DFT-PBE predicts that CoNiSi2 [Pmn21] ((100) in-plane biaxial strain of -0.5%) has a D(E) averaged from about 0.2 eV below to about 0.2 eV above EF of 0.350 states/eV per atom, an E_strain of 0.123 meV per atom and a mean in-plane normal stress in the tension-positive convention of -0.550 GPa. DFT-PBE gives ZrSiO4 (zirconium orthosilicate) [R-3m] (external pressure of 8 GPa) an atomic volume of 21.2 Å^3/atom. In experiments on ZrSiO4 (I41/amd) at ambient pressure, the volume is 10.95 Å³/atom (diffraction). DFT-PBEsol predicts that YScInN3 [C2/m] (C2/m order with 57% unlike pairs) has a relative energy vs. the C2/m ordering with 71% heteroatomic pairs of -13.31 meV per atom. DFT-r2SCAN gives SbFeO3 [R3m] an atomic volume of 13.0 Å^3/atom. PET-OMat-S (machine-learned potential) predicts that CuGaS2 (copper gallium disulfide) [P3m1] ((0001) in-plane biaxial strain of -3%) has an atomic volume of 18.6 Å^3/atom. In experiments on unstrained CuGaS2 (I-42d), the volume is 18.72 Å³/atom (diffraction). DFT-PBEsol gives SiO2 [C2] (-2% uniaxial strain along [010]) a lattice parameter a of 7.699 Å, a lattice constant b of 11.75 Å, a lattice parameter c of 4.950 Å, a density of 1.950 g/cm³, an average nearest-neighbor distance of 1.620 Å and a shortest O–neighbor distance in the first coordination shell of 1.610 Å. When unstrained SiO2 (amorphous, fused quartz glass) is measured, the density is 2.2 g/cm³ (293 K). DFT (LDA) gives a two-dimensional (2D) nanosheet of ZrVS4 a calculated bandgap of 0.00 eV. vdW-DF predicts that VSnS4 [P-3m1] has an E_f of -0.79 eV/atom. DFT (LDA) predicts that TiO2 (titania) [P3121] (remark: doubtful) has a harmonic mean of the directional hole effective masses of 1.604 m₀. Experimentally, TiO2 (anatase, I41/amd) has a hole mass of 0.8 m_e (298 K). DFT-PBEsol gives rhombohedral BiAlO3 [R3c] an E_f of -2.16 eV/atom. DFT-PBEsol gives ordered Hf0.5Zr0.5Se2 [I-4m2] a min. optical phonon freq. at Γ (imag. as negative) of -51.36 cm^-1. DFT-r2SCAN predicts that Fe5Co3Pt2 [P4/mmm] has a D(E) averaged from about 0.2 eV below to about 0.2 eV above EF of 0.483 states/eV per atom, a spin polarization near the Fermi level of -47.19 % and a largest local magnetic moment (spin contribution) of 3.248 μB. MACE-MPA-0 (machine-learned potential) gives BeCuO2 [I-42d] (remark: without LO-TO splitting) a highest-frequency Γ mode without LO–TO splitting of 647 cm^-1. DFT-PBE gives K2ReBr6 [Fm-3m] (on the lattice of K2ReCl6) a K0 of 31 GPa. DFT (LDA) predicts that ordered Mg0.5Zn0.5O [P4/mmm] (uniaxial [100] strain of -1%) has a calculated bandgap of 1.81 eV. In the lab, Mg0.5Zn0.5O (alloy, P63mc) shows a band gap of 4.5 eV (film). DFT-PBEsol gives SiGe3C4 [P-43m] (+1% uniaxial strain along [001]) a min. optical phonon freq. at Γ (imag. as negative) of 209.5 cm^-1, a mean high-frequency relative permittivity of 7.811 and an orientationally averaged refractive index in the long-wavelength limit of 2.795. r2SCAN+rVV10 predicts that a two-dimensional (2D) nanosheet of ordered VS1.5Se0.5 (strained +2% along both in-plane axes) has a magnetization M of 0.33 Bohr magnetons per atom. DFT-HSE06 gives Au2P3 [C2/m] (remark: doubtful: the gap is so narrow that the bands may be crossed or inverted) a calculated minimum direct band gap of 0.554 eV. HSE06@PBE predicts that ordered PbHf0.5Zr0.5O3 [P4/mmm] (external pressure of 2 GPa) has a calculated minimum direct band gap of 3.511 eV. DFT-HSE06 predicts that ordered Hf0.25Zr0.5Ti0.25S2 [Pmm2] has a calculated bandgap of 0.00 eV. revPBE gives rock-salt ZnO [Fm-3m] an E − EWZ of 65.98 meV per atom. DFT-PBEsol predicts that a two-dimensional (2D) nanosheet of WTe2 (tungsten telluride) (strained +3% along both in-plane axes) (remark: without LO-TO splitting) has a highest-frequency Γ mode without LO–TO splitting of 243 cm^-1. optB88-vdW predicts that In4Se3S [P-6m2] (remark: doubtful: it includes the strain energy of another functional's geometry) has an E_f of -0.53 eV/atom. PET-MAD-S 1.6 (machine-learned potential) gives a two-dimensional (2D) nanosheet of ordered GaSe0.75S0.25 an E_f of -0.70 eV/atom. DFT-PBEsol gives ordered K0.5Na0.5NbO3 [R3m] a CBM effective mass of 0.65 m₀. r2SCAN+D3(BJ) predicts that HgBr (mercury(I) bromide) [I4/mmm] has a lattice parameter a of 4.643 Å, a lattice parameter c of 11.29 Å, a density of 7.652 g/cm³, an average nearest-neighbor distance of 2.588 Å, a shortest Hg–neighbor distance in the first coordination shell of 2.588 Å and a longest Hg bond length in the first coordination shell of 2.592 Å. As measured, it has a = 4.659, c = 11.132 Å (tetragonal) and a density of 7.51 g/cm³. optB88-vdW gives PbSiP2 [P3m1] an E_f of 0.05 eV/atom. DFT-PBEsol predicts that elemental gallium-II [I-43d] (under uniaxial strain of +1.6% in the [111] direction, other dimensions fixed) has a D(E) averaged from about 0.2 eV below to about 0.2 eV above EF of 0.408 states/eV per atom, an E_strain of 1.068 meV per atom and a σ_uniaxial (tensile > 0) of 1.287 GPa. PET-OMat-S (machine-learned potential) gives Rh4PbAs [R-3m] an elastic modulus C44 of 52.98 GPa, a ν (Hill average) of 0.416, a speed of sound (longitudinal, polycrystalline) of 4.161 km/s, a speed of sound (shear waves, polycrystal) of 1.580 km/s and a Debye temperature (elastic) of 204.2 K. PW91 gives Fe2PtPd [P4/mmm] (spins alternating (110) planes) (remark: doubtful: it includes the strain energy of another functional's geometry) an energy relative to the ferromagnetically initialized state of 61.18 meV per Fe atom. PBE+U predicts that LuMn3Fe4O12 [Immm] has a largest local magnetic moment (spin contribution) of 4.270 μB. WC predicts that ordered AlAs0.5Sb0.5 [P3m1] has a min. optical phonon freq. at Γ (imag. as negative) of 52.97 cm^-1.